PBEsol predicts that manganese sulfide (I-4m2, #119) ((001)-plane biaxial strain: +2%) has a volume of 19 Å^3/atom. When unstrained MnS (F-43m) is measured, the volume is 21.95 Å³/atom (diffraction).
LDA gives AlBN2 (P-6m2) a volume of 12 Å^3/atom.
PBE gives In3GaSe4 (I422) (at 0.5 GPa) a volume of 27 Å^3/atom.
PBE predicts that KSrWNbO6 (F-43m, #216) has a volume of 13 Å^3/atom.
SevenNet-l3i5 (machine-learned potential) gives CsRbLi4Cl6 (C2/m, #12) ((001)-plane biaxial strain: +1%) a volume of 25 Å^3/atom.
PBEsol gives Sr2BiNbO6 (Pmm2) a volume of 17 Å^3/atom.
PBEsol predicts that strontium titanate (Amm2, #38) (6 GPa) has a volume of 11 Å^3/atom. In experiments on SrTiO3 (Pm-3m) at ambient pressure, the volume is 11.91 Å³/atom (diffraction).
PBEsol gives La2Co3 (Cmce) (+0.8% uniaxial strain along [001]) a volume of 18 Å^3/atom. When unstrained La2Co3 (Cmce) is measured, the volume is 19.59 Å³/atom (diffraction).
PBE gives Hf4ZrC4O (R3m) a volume of 13 Å^3/atom.
vdW-DF-cx predicts that SnCu (R-3m, #166) has a volume of 18 Å^3/atom. Experimentally, SnCu (P63/mmc) has a volume of 19.33 Å³/atom (diffraction).
PBEsol gives HfTiO4 (Pmmn) a volume of 10 Å^3/atom.
PET-OMAD-S+D3(BJ) (machine-learned potential) gives As3Sb (Pm, #6) (1 GPa) a volume of 22 Å^3/atom.